1. ordered W1.5Mo0.5IrCu [Pm], under biaxial strain of -3% in the (010) plane: DFT-PBEsol volume 13.6 A^3/atom
2. ordered In0.5Ga0.5Se0.75Te0.25 [R3m]: optB88-vdW (remark: doubtful: it includes the strain energy of another functional's geometry) ΔHf -0.47 eV/atom
3. dhcp Al [P63/mmc]: DFT (LDA) wavenumber of the lowest-lying optical phonon at the Brillouin zone centre (negative if imaginary) 84.62 cm-1
4. SnGe5Si2 [R3m], -0.75% biaxial strain in the (0001) plane: DFT (LDA) volume 22.2 A^3/atom
5. ordered In0.5Ga0.5Te, free-standing 2D crystal: HSEsol (remark: doubtful) E_vac − E_VBM 5.85 eV
6. NbMoS2Se2 [P3m1], +1.6% biaxial strain in the (0001) plane: PBE+D3(BJ) electronic DOS in a window of about ±0.2 eV centered on the Fermi energy 0.487 states/eV per atom, strain-induced change in total energy 6.340 meV per atom, half-trace of the in-plane stress tensor (compression negative) 3.459 GPa
7. As3SbSeTe5 [Cm]: PET-OMat-S (machine-learned potential) ΔHf -0.05 eV/atom
8. Li2MgPb [P63/mmc]: DFT-r2SCAN volume 22.7 A^3/atom; vs lab value: Li2MgPb (Fm-3m): volume = 19.49 Å³/atom (diffraction)
9. SmRuSi [P4/nmm], under biaxial strain of +0.8% in the (001) plane: MACE-MPA-0 (machine-learned potential) strain-induced change in total energy 1.657 meV per atom, half-trace of the in-plane stress tensor (compression negative) 1.644 GPa
10. ordered Sn0.25Si0.75O2 [R3m]: DFT-PBE ρ 2.312 g/cm3, avg. NN distance rNN 1.640 Å, cell length a 5.463 Å, c-axis length 27.60 Å, ⟨dNN⟩ (Sn site, 4-fold coordination) 1.894 Å
11. BaFe2PAs [I4mm], under biaxial strain of -3% in the (110) plane: SCAN volume 17.6 A^3/atom
12. SrPbNb2O6 [P4/mmm], under biaxial strain of +2% in the (001) plane: DFT-PBE theoretical band gap 0.00 eV